Simulation summary

LaBr₂F [P6₃/mmc] was studied in r2SCAN+rVV10, where its average volume per atom equals 27 Å³ per atom.
In₅Pt₂Mg₄ [P2/m] was studied in r2SCAN meta-GGA, where its average volume per atom equals 21 Å³ per atom.
Rb2CrTe3O12 [R-3m] was studied in r2SCAN meta-GGA, where its average volume per atom equals 14 Å³ per atom.
RbCd4P3 [R-3m] was studied in r2SCAN+rVV10, where its average volume per atom equals 25 Å³ per atom.
Within r2SCAN+rVV10, Bi₂AgPtBa [P4/nmm] is found to have an average volume per atom of 27 Å³ per atom.
Within r2SCAN meta-GGA, GaInPd₂Ba [P4/nmm] is found to have an average volume per atom of 23 Å³ per atom.
C-type ytterbia was studied in r2SCAN meta-GGA, where its average volume per atom equals 14 Å³ per atom. In experiments on it, the volume is 14.18 Å³/atom (diffraction).
ZnCuRh₂Sc₄ [R3̄m] was studied in r2SCAN meta-GGA, where its average volume per atom equals 17 Å³ per atom.
GaNi₁₅Co₄ [P4/mmm] was studied in r2SCAN meta-GGA, where its average volume per atom equals 11 Å³ per atom.
Within r2SCAN meta-GGA, Ca2Ni3IrSb4 [P-4m2] is found to have an average volume per atom of 20 Å³ per atom.
Au₆PdCr [P4/mmm] was studied in r2SCAN meta-GGA, where its average volume per atom equals 17 Å³ per atom.
Within r2SCAN meta-GGA, Al₂Zr₉Sc [P4/mmm] is found to have an average volume per atom of 22 Å³ per atom.
Within r2SCAN meta-GGA, AmCm₃Zr₄O₁₄ [R3̄m] is found to have an average volume per atom of 14 Å³ per atom.
Within r2SCAN meta-GGA, TlMgY [P6̄2m] is found to have an average volume per atom of 25 Å³ per atom. As measured, TlMgY (P-62m) has a volume of 24.92 Å³/atom (diffraction).
Within r2SCAN meta-GGA, InPr₃O [Pm3̄m] is found to have an average volume per atom of 25 Å³ per atom. In the lab, it shows a volume of 24.73 Å³/atom (120 K, diffraction).
AlCo₅O₈ [R3̄m] was studied in r2SCAN+U, where its average volume per atom equals 9 Å³ per atom.
CdPbBaBr₆ [P3̄1c] was studied in r2SCAN+rVV10, where its average volume per atom equals 36 Å³ per atom.
Within r2SCAN+rVV10, CsRb3K2Bi2 [P3m1] is found to have an average volume per atom of 49 Å³ per atom.
PtPd₂Y [P4/mmm] was studied in r2SCAN meta-GGA, where its average volume per atom equals 17 Å³ per atom.
C₁₄H₄O₆ [P2₁/c] was studied in r2SCAN+rVV10, where its average volume per atom equals 10 Å³ per atom. Experiment gives it a volume of 10.51 Å³/atom (296 K, diffraction).
Within r2SCAN+rVV10, AcLiCs₂Br₆ [P2₁/c] is found to have an average volume per atom of 36 Å³ per atom.
Rb₂AsCl₅ [I4mm] was studied in r2SCAN+rVV10, where its average volume per atom equals 30 Å³ per atom.
Within r2SCAN+rVV10, C₅H₅Br₃GaN [P2₁/c] is found to have an average volume per atom of 16 Å³ per atom. Experimentally, it has a volume of 16.45 Å³/atom (123 K, diffraction).
Within r2SCAN meta-GGA, Sr₁₅Ba [P4/mmm] is found to have an average volume per atom of 58 Å³ per atom.
Rb₆H₅I [C2/m] was studied in r2SCAN+rVV10, where its average volume per atom equals 31 Å³ per atom.
Within r2SCAN meta-GGA, Al₄Cu₂Ni [I4/mmm] is found to have an average volume per atom of 14 Å³ per atom.
SnAlPt₂Ba [P2₁/m] was studied in r2SCAN meta-GGA, where its average volume per atom equals 23 Å³ per atom.
C₄H₈Br₂N₄Zn [P2₁/c] was studied in r2SCAN+rVV10, where its average volume per atom equals 12 Å³ per atom.
Within r2SCAN+rVV10, Se₂S [C2] is found to have an average volume per atom of 26 Å³ per atom.
C₅H₈Cl₃GaN₂ [C2/c] was studied in r2SCAN+rVV10, where its average volume per atom equals 12 Å³ per atom. When it is measured, the volume is 12.89 Å³/atom (100 K, diffraction).
In₃CuPt₂Y₃ [P6̄2m] was studied in r2SCAN meta-GGA, where its average volume per atom equals 21 Å³ per atom.
Within r2SCAN meta-GGA, CoNi2Ir [Cm] is found to have an average volume per atom of 12 Å³ per atom.